First-principles data

Compound; Symmetry; System; Method; Result; observed
oxygen; Cmme; -; DD-r²SCANH; calculated smallest direct gap 2.758 eV; -
half-Heusler titanium nickel tin; -; -; r2SCAN meta-GGA; calculated smallest direct gap 1.355 eV; -
BaSrTi₂Sn₄O₁₂; I4mm; -2% biaxial strain in the (001) plane; DFT (PBEsol); calculated smallest direct gap 1.556 eV; -
zirconium trisulfide; P2₁/m; -; HSE06+D3; "calculated smallest direct gap 2.037 eV; hole mass (harmonic mean over directions) 0.707 m_e"; smallest direct gap 2.57 eV (ZrSe3 type, single crystal, E perpendicular to b, optical absorption), hole mass 0.87 m_e (along b, nano-ARPES)